DFT results

compound & space group & case & experiment & functional & computed Eg^dir [eV] \\
\hline
antifluorite Li₂Se & - & - & - & LDA+SOC & 3.379 \\
ceria (CeO₂) & - & +1% axial strain in the [111] direction & unstrained CeO2 (fluorite, Fm-3m): smallest direct gap 3.37 eV (powder, diffuse reflectance) & WC & 2.046 \\
SrAlSiH & P3m1, #156 & biaxially strained by -1.5% in the (0001) plane & - & PBEsol+D3(BJ) & 1.457 \\
NaCl-type CsF & - & at 4 GPa & - & HSE06@PBE & 7.479 \\